First-principles data

InTe-II, biaxially strained by -3% in the (111) plane by PBEsol => room-temperature resistivity 16.8 μΩ·cm
Nb2CSi (P-6m2) by PBEsol => crystal density 6.893 g cm⁻³, average nearest-neighbour interatomic distance 2.354 Å, a 2.998 Å, lattice constant c 6.992 Å, mean distance between the niobium site and the 3 closest atoms 2.237 Å
full-Heusler HfNi2Sn by PBEsol => crystal density 11.59 g cm⁻³, average nearest-neighbour interatomic distance 2.682 Å, a 6.193 Å, mean distance between the tin site and the 8 closest atoms 2.682 Å [experimental value: density 11.35 g/cm³ (AlCu2Mn type, powder, X-ray density), a = 6.237 Å (AlCu2Mn type, powder)]
rock-salt KBr by PBE => volume per atom 38.1 Å³/atom [experimental value: volume 35.94 Å³/atom (diffraction)]
shandite-type Ni3Sn2S2, biaxially strained by -0.75% in the (0001) plane by PBEsol => a 5.384 Å, lattice constant c 13.09 Å, crystal density 7.241 g cm⁻³, average nearest-neighbour interatomic distance 2.314 Å, shortest S–neighbor distance in the first coordination shell 2.165 Å, largest S–ligand distance in the first coordination shell 2.165 Å [experimental value: unstrained Ni3Sn2S2 (R-3m): a = 5.471, c = 13.209 Å (powder neutron diffraction at room temperature); unstrained Ni3Sn2S2 (rhombohedral, R-3m): density 6.97 g/cm³ (calculated from X-ray cell)]
wurtzite GaN (P63mc) by SevenNet-0 (machine-learned potential) => volume per atom 11.7 Å³/atom [experimental value: volume 11.52 Å³/atom (diffraction)]
WV2 (Fd-3m) by PET-MAD-S 1.6 (machine-learned potential) => volume per atom 14.0 Å³/atom
Pd2CuIn (P3m1) by PBEsol => lowest q = 0 optical phonon frequency ν_opt (minus sign if imaginary) 69.77 1/cm, ρph(300 K) in the ab plane 9.410 μΩ·cm, phonon-limited resistivity along the c axis at 300 K 14.56 μΩ·cm, EPC constant λ 0.276, mean free path of electrons at 300 K 11.19 nm
HfWMoC3 (P3m1) by PET-OMAD-S (machine-learned potential) => lowest q = 0 optical phonon frequency ν_opt (minus sign if imaginary) 89.83 1/cm
Cu3Au-type PdCu3 by MEAM (force field) (remark: without LO-TO splitting) => top zone-centre optical mode 212 1/cm
CoSn (Pm-3m) by r2SCAN => magnetic moment 0.50 μ_B/atom
InAlSb2 (P3m1) by PBEsol => shear modulus (VRH average) 23.96 GPa, polycrystalline Young's modulus (Hill) 61.59 GPa, elastic tensor component C11 83.05 GPa, elastic tensor component C12 33.45 GPa, elastic tensor component C13 25.14 GPa